Computed values

formula & symmetry & method & remark & result & observed \\
\hline
YbIBr & P3m1, no. 156 & HSE06 & - & calculated smallest valence-to-conduction band separation at the same k-point 3.25 eV & - \\
α-antimony trioxide & - & r²SCAN+D4 & - & calculated Eg 3.5 eV & band gap 4.2 eV (senarmontite) \\
NaPtSi (sodium platinum silicide) & P213, no. 198 & r2SCAN & - & average volume per atom 22 A^3/atom & - \\
NiMnF4 (nickel manganese fluoride) & I41md, no. 109 & r2SCAN & - & E_f -2.6 eV atom⁻¹ & - \\
Mo2ReGaGe5 (molybdenum rhenium gallium germanide) & I4mm, no. 107 & r2SCAN & - & ρ_calc 10.09 g cm⁻³; formation energy with respect to competing phases 48 meV atom⁻¹; cohesive energy Ec 4.63 eV atom⁻¹; density of states at the Fermi energy 0.13 per eV per atom & - \\
rubidium hexafluorozirconate & P-3m1, no. 164 & r2SCAN & - & average volume per atom 17 A^3/atom & volume 17.60 Å³/atom (diffraction) \\
Rb3YF6 (rubidium yttrium fluoride) & Fm-3m, no. 225 & PBE & - & E_f -3.3 eV atom⁻¹ & - \\
Na2ZnSnS4 (sodium zinc tin sulfide) & I-42m, no. 121 & r2SCAN & - & average volume per atom 25 A^3/atom & - \\
RuVO5 (ruthenium vanadium oxide) & Cmc21, no. 36 & r²SCAN+U & - & net magnetization 0.0 μB/atom & - \\
Ba3Fe3O7 (barium iron oxide) & P4/mmm, no. 123 & r²SCAN+U & the magnetic order is undecided & maximum atomic magnetic moment μ_max 3.77 Bohr magnetons; Js 0.00 T; FM stabilisation energy against the most favourable competing order -119.1 meV per magnetic atom & - \\
Hf2NiZn intermetallic & Fm-3m, no. 225 & r2SCAN & - & E_f -0.3 eV atom⁻¹ & - \\
CoBa2Si2O7 & P-421m, no. 113 & PBEsol & - & E_f -2.6 eV atom⁻¹ & - \\